{"compound": "AuCuSb2", "space_group": "#164", "method": "PBEsol", "density of states within about 0.2 eV of the Fermi level [states/eV per atom]": 0.423, "mean Fermi velocity [10⁵ m/s]": 8.122}
{"compound": "TaNbRu6", "space_group": "#123", "system": "+2.4% shear strain between [001] and [110]", "method": "TPSS", "density of states within about 0.2 eV of the Fermi level [states/eV per atom]": 1.148}
{"compound": "PtPd2Ni", "space_group": "#25", "method": "LDA", "density of states within about 0.2 eV of the Fermi level [states/eV per atom]": 1.865, "mean Fermi velocity [10⁵ m/s]": 2.321, "spin polarisation near the Fermi level [%]": -30.82, "largest spin moment on one atom [μB]": 0.660}
{"compound": "RuNi3Si4", "space_group": "#6", "method": "r2SCAN+rVV10", "density of states within about 0.2 eV of the Fermi level [states/eV per atom]": 0.201}
{"compound": "AgMnAs", "space_group": "#129", "method": "r2SCAN+rVV10", "remark": "doubtful", "density of states within about 0.2 eV of the Fermi level [states/eV per atom]": 0.209}
{"compound": "Nb5CN4", "space_group": "R-3m", "system": "on the lattice of Hf5CN4", "method": "PBE", "density of states within about 0.2 eV of the Fermi level [states/eV per atom]": 0.503}
{"compound": "NaHgAs", "space_group": "#129", "method": "PBE+SOC", "density of states within about 0.2 eV of the Fermi level [states/eV per atom]": 0.140}
{"compound": "PtNi3Si4", "space_group": "#123", "system": "on the lattice of PtNi3Ge4", "method": "PBE", "density of states within about 0.2 eV of the Fermi level [states/eV per atom]": 0.468}
{"compound": "TaVS5", "space_group": "I4mm", "system": "at 1 GPa", "method": "PBE", "density of states within about 0.2 eV of the Fermi level [states/eV per atom]": 0.585}
{"compound": "FeMn", "space_group": "Pm-3m", "method": "r2SCAN", "density of states within about 0.2 eV of the Fermi level [states/eV per atom]": 0.879, "mean Fermi velocity [10⁵ m/s]": 2.938, "spin polarisation near the Fermi level [%]": 91.32, "largest spin moment on one atom [μB]": 3.298}
{"compound": "Ti4NbN5", "space_group": "#12", "system": "+1% biaxial strain in the (010) plane", "method": "PBEsol", "density of states within about 0.2 eV of the Fermi level [states/eV per atom]": 0.422, "energy relative to the unstrained cell [meV/atom]": 3.295, "mean in-plane stress, positive in tension [GPa]": 5.712}
{"compound": "MnPTe3", "system": "2D sheet, +3% biaxial strain in its plane", "method": "PBE", "density of states within about 0.2 eV of the Fermi level [states/eV per atom]": 0.787, "spin polarisation near the Fermi level [%]": -42.67, "largest spin moment on one atom [μB]": 1.718}
{"compound": "Mg5Au", "space_group": "#155", "method": "PBEsol", "density of states within about 0.2 eV of the Fermi level [states/eV per atom]": 0.310}
{"compound": "VWC", "space_group": "#31", "method": "RPBE", "density of states within about 0.2 eV of the Fermi level [states/eV per atom]": 0.538}
{"compound": "Al2NP", "space_group": "P-3m1", "method": "WC", "density of states within about 0.2 eV of the Fermi level [states/eV per atom]": 0.290, "mean Fermi velocity [10⁵ m/s]": 10.08}
{"compound": "TaCrN2", "space_group": "#187", "method": "PBE", "density of states within about 0.2 eV of the Fermi level [states/eV per atom]": 0.622, "mean Fermi velocity [10⁵ m/s]": 1.939, "spin polarisation near the Fermi level [%]": 73.38, "largest spin moment on one atom [μB]": 0.829}
{"compound": "HfTiN", "space_group": "Cmmm", "system": "+3.6% uniaxial strain along [001]", "method": "PBE", "density of states within about 0.2 eV of the Fermi level [states/eV per atom]": 0.499, "energy relative to the unstrained cell [meV/atom]": 19.07, "uniaxial stress, positive in tension [GPa]": 11.40}
{"compound": "body-centered cubic niobium", "method": "PBEsol", "density of states within about 0.2 eV of the Fermi level [states/eV per atom]": 1.491, "mean Fermi velocity [10⁵ m/s]": 5.705}
{"compound": "Zn3SSe2", "space_group": "#71", "method": "PBEsol", "density of states within about 0.2 eV of the Fermi level [states/eV per atom]": 0.275}
{"compound": "PdPtGe2", "space_group": "#31", "method": "rSCAN", "density of states within about 0.2 eV of the Fermi level [states/eV per atom]": 0.264}
{"compound": "Mn2GaAlIn2", "space_group": "#99", "method": "PBEsol", "remark": "not the ground state", "density of states within about 0.2 eV of the Fermi level [states/eV per atom]": 0.534, "spin polarisation near the Fermi level [%]": -38.36, "largest spin moment on one atom [μB]": 2.235}
{"compound": "PbGe2SiTe5", "space_group": "#156", "method": "rev-vdW-DF2", "remark": "doubtful", "density of states within about 0.2 eV of the Fermi level [states/eV per atom]": 0.451}
{"compound": "PtAgPb", "space_group": "#74", "system": "+0.75% shear strain between [010] and [100]", "method": "PBE", "density of states within about 0.2 eV of the Fermi level [states/eV per atom]": 0.657, "energy relative to the unstrained cell [meV/atom]": 0.050, "shear stress [GPa]": 0.105}
{"compound": "CuTaCo2", "space_group": "#123", "system": "on the lattice of TiTaCo2", "method": "r2SCAN+rVV10", "density of states within about 0.2 eV of the Fermi level [states/eV per atom]": 0.799, "mean Fermi velocity [10⁵ m/s]": 3.506, "spin polarisation near the Fermi level [%]": -20.53, "largest spin moment on one atom [μB]": 1.482}
{"compound": "Hg2ZnSe2Te", "space_group": "#71", "method": "PBEsol", "density of states within about 0.2 eV of the Fermi level [states/eV per atom]": 0.463}
{"compound": "SrZn2Ge2", "space_group": "#139", "system": "at 0.5 GPa", "method": "PBEsol", "density of states within about 0.2 eV of the Fermi level [states/eV per atom]": 0.232}
{"compound": "HfMo2Se5Te", "system": "2D sheet", "method": "rev-vdW-DF2", "density of states within about 0.2 eV of the Fermi level [states/eV per atom]": 0.252}
{"compound": "Ti3HfSi4", "space_group": "#47", "method": "PBEsol", "density of states within about 0.2 eV of the Fermi level [states/eV per atom]": 0.551}
{"compound": "TiSSe", "system": "sheet", "method": "LDA", "density of states within about 0.2 eV of the Fermi level [states/eV per atom]": 0.285}
{"compound": "Ca2CdZnS4", "space_group": "#123", "method": "LDA (VWN)", "remark": "doubtful", "density of states within about 0.2 eV of the Fermi level [states/eV per atom]": 0.073}
{"compound": "LaAu", "space_group": "#63", "method": "r2SCAN", "density of states within about 0.2 eV of the Fermi level [states/eV per atom]": 0.667, "mean Fermi velocity [10⁵ m/s]": 4.782, "melting point [K]": 1295, "experiment": "melting point = 1598 K"}
{"compound": "AgCuAl", "space_group": "#156", "system": "+2.4% uniaxial strain along [0001], other dimensions held", "method": "PBEsol", "density of states within about 0.2 eV of the Fermi level [states/eV per atom]": 0.308, "mean Fermi velocity [10⁵ m/s]": 9.357, "uniaxial stress, positive in tension [GPa]": 4.560}